Rb2C6O4Br2·2H2O in P21/c
functional: r2SCAN with spin–orbit coupling
remark: The undoped crystal's own electrons and holes change the coefficient by 10 μV/K or more up to 10¹⁸ per cm³ at 900 K, and the second set's often at heavier doping and lower temperature too. Those values hang on the gap, and on giving electrons and holes the same relaxation time. r2SCAN usually makes a gap too narrow. HSE06 gives these bands a gap of 2.29 eV
intrinsic carrier density at 900 K: 1.1e+17 cm^-3

Y2Ti2O7 in C2/m, monoclinic
functional: r2SCAN meta-GGA
clamped-ion dielectric permittivity ε(∞): 3.87
ionic contribution to the dielectric constant: 10.7
refractive index n: 1.97
birefringence Δn: 0.073
electronic zero-frequency reflectivity R(0): 0.106
electronic dipole polarizability: 18.9 Å³ per formula unit
expt.: Y2Ti2O7 (Fd-3m): refractive index = 2.34 (quoted bulk value)